Calculated properties

When rhombohedral BaAg2Al in R-3m, #166 is calculated with MS2, the theoretical VBM–CBM gap is 0.0 eV.
When monoclinic Sn2TeSe4S2 in C2, #5 is calculated with HSE06, the theoretical VBM–CBM gap is 0.9 eV.
We ran HISS on PdAg7 in Fm-3m and found that its theoretical VBM–CBM gap is 0.0 eV.
When M-type YTaO4 (at 3 GPa) is calculated with HSE06, the theoretical VBM–CBM gap is 5.7 eV. As measured, YTaO4 (C2/c) at ambient pressure has an optical gap of 5.0 eV (single crystal, absorption edge from Tauc plots of polarized transmittance).